Simulation summary

compound, space group, observed, functional, remark, result
orthorhombic Cl2Cr, "Pnnm, orthorhombic", "a = 6.621, b = 5.957, c = 3.48 Å (diffraction, on the paper's own axes)", r2SCAN+D3, D3 may have made this false, lattice parameter along the a axis 5.888 Å; cell length b 6.557 Å; cell parameter along the c axis 3.437 Å
tetragonal AuHf2, "I4/mmm, tetragonal", "a = 3.231, c = 11.606 Å (X-ray powder diffraction)", SCAN, -, lattice parameter along the a axis 3.206 Å; cell parameter along the c axis 11.483 Å